With SevenNet-0 (machine-learned potential), we obtain for V2TaNbO8 (Immm) (+1.6% uniaxial strain along [001]) a volume of 11.8 Å³/atom. With DFT-PBE, we obtain for La1 O6 Rb1 Sn2 (P4/mmm, No. 123) a density of 6.580 g/cm³, a mean distance to the nearest neighbour of 2.222 Å, a lattice constant a of 4.122 Å, a lattice constant c of 8.283 Å and a mean distance from the Sn site to its 6 nearest neighbours of 2.081 Å. With DFT-PBEsol, we obtain for In4P2AsSb (P-4m2) (-1.5% biaxial strain in the (001) plane) (remark: without LO-TO splitting) a highest zone-center phonon of 311 cm-1. With LAK, we obtain for Mn3SnC (Pm-3m) a density of states within about 0.2 eV of the Fermi level of 0.538 states/eV per atom, a spin polarisation near the Fermi level of -54.22 % and a largest spin moment on one atom of 3.054 μB. Experiment gives it an ordered moment of 2.3 μB (cubic antiperovskite, for Mn, 6 K, neutron powder diffraction).